Within PET-OMat-S (machine-learned potential), an ultrathin sheet of MoSSe (uniaxial strain εyy = +1%, y in-plane and ⊥ shortest lattice vector) is found to have a strain-induced change in total energy of 0.887 meV per atom and a σ2D (uniaxial, tensile positive) of 0.968 N/m.

Within MACE-MPA-0 (machine-learned potential), Ag2ZnSnO4 (space group P-3m1) is found to have a bulk modulus of 96 GPa.

As measured, NbN (Fm-3m) has a volume of 10.50 Å³/atom (diffraction). niobium nitride (NbN) (space group Fm-3m) was studied in PBEsol, where its average volume per atom equals 10.4 A^3/atom.

Within PBEsol, Zr2VRu3Si3 (space group Amm2) (+1% biaxial strain in the (001) plane) is found to have a density of states within about 0.2 eV of the Fermi energy of 0.639 states/eV per atom, a spin polarization around the Fermi energy of 18.45 %, a max. atomic spin moment ms of 0.866 μ_B, a strain-induced change in total energy of 3.014 meV per atom and an average of the two in-plane principal stresses (tension taken as positive) of 3.488 GPa.

As measured, O2Zr (monoclinic, P21/c) has a highest zone-centre phonon of 753 cm⁻¹ (powder, Raman spectroscopy). anatase-type O2Zr (space group I4_1/amd) was studied in PBE (remark: without LO-TO splitting), where its highest Γ-point phonon frequency equals 593 1/cm.

Experiment gives Te (P3121) a highest zone-centre phonon of 141 cm⁻¹ (Raman at room temperature). Within PBEsol, trigonal Te (remark: without LO-TO splitting) is found to have a highest Γ-point phonon frequency of 126 1/cm.

In experiments on K3Bi (P63/mmc), the density is 2.98 g/cm³ (hexagonal, calculated (X-ray) density) and a = 6.178 Å (Na3As type, low-temperature phase, below 673 K). K3Bi (space group P63/mmc) was studied in LDA, where its ρ equals 3.298 g/cc, its average nearest-neighbor distance ⟨dNN⟩ equals 3.490 Å, its lattice parameter along the a axis equals 5.982 Å, its c-axis length equals 10.60 Å and its average Bi-site bond length (5 nearest neighbors) equals 3.483 Å.

Within r2SCAN+rVV10, a sheet of GeSc2Se4 (-0.75% biaxial strain in its plane) (remark: doubtful) is found to have an electron affinity of 5.00 eV.

barium calcium titanium oxide (BaCaTi2O6) (space group P4mm) was studied in SevenNet-0+D3(BJ) (machine-learned potential) (remark: without LO-TO splitting), where its highest Γ-point phonon frequency equals 806 1/cm.

Within PBE, Sc3In2N5 (space group C2/m) is found to have a me* of 0.57 mₑ.

Within PBE, vanadium tantalum niobium carbide (VTaNbC3) (space group P3m1) (remark: doubtful: it includes the strain energy of another functional's geometry) is found to have a formation energy of -0.56 eV/atom.

Experiment gives Ag3AsO4 (P-43n) an optical gap of 1.55 eV (from a Tauc plot for direct transitions, at an unstated temperature, by diffuse reflectance, on a powder). Ag3AsO4 (space group P-43n) (on the lattice of Ag3PO4) was studied in rSCAN, where its calculated band gap equals 0.00 eV.

Experiment gives MnTe (NiAs type, P63/mmc) at ambient pressure an ordered moment of 5 μB (for Mn). Within r2SCAN, MnTe (space group P63/mmc) (at 3 GPa) is found to have a max. atomic spin moment ms of 4.241 μ_B.

Ge3Si (space group P6_3mc) was studied in RPBE, where its average volume per atom equals 23.6 A^3/atom.

Within RPBE, CNTi2 (space group R-3m) is found to have an average volume per atom of 10.1 A^3/atom.

aluminum nitride (AlN) ([0001] axis strained uniaxially by -2%) was studied in MEAM (force field), where its frequency of the lowest Γ-point optical mode (negative values denote imaginary frequencies) equals 211.8 1/cm.

lanthanum aluminum bismuth oxide (LaAl2BiO6) (space group R32) was studied in PBE, where its me* equals 0.32 mₑ.

In the lab, HfO3Sr (Pnma) shows a formation enthalpy of -426.26 kcal/mol (298 K). tetragonal perovskite HfO3Sr was studied in PBE (remark: doubtful: it includes the strain energy of another functional's geometry), where its formation energy equals -3.40 eV/atom.

An ultrathin sheet of BiSbSe2Te (-2% in-plane biaxial strain) was studied in PBEsol, where its ionisation energy equals 5.42 eV.

HfZrTi2Si4 (space group Pmmm) was studied in PW91, where its density of states within about 0.2 eV of the Fermi energy equals 0.523 states/eV per atom.

A sheet of LuNbS6 was studied in r2SCAN, where its calculated band gap equals 0.00 eV.

Within r2SCAN, Ge4S2SeTe (space group C2/m) is found to have an average Ge-site bond length (6 nearest neighbors) of 2.802 Å.

An ultrathin sheet of HfSSe3Sn (constrained to the HfTiSSe3 lattice) was studied in LDA, where its density of states within about 0.2 eV of the Fermi energy equals 0.204 states/eV per atom.

An ultrathin sheet of Ba2GeS4Sn was studied in GLLB-SC, where its me* equals 0.35 mₑ.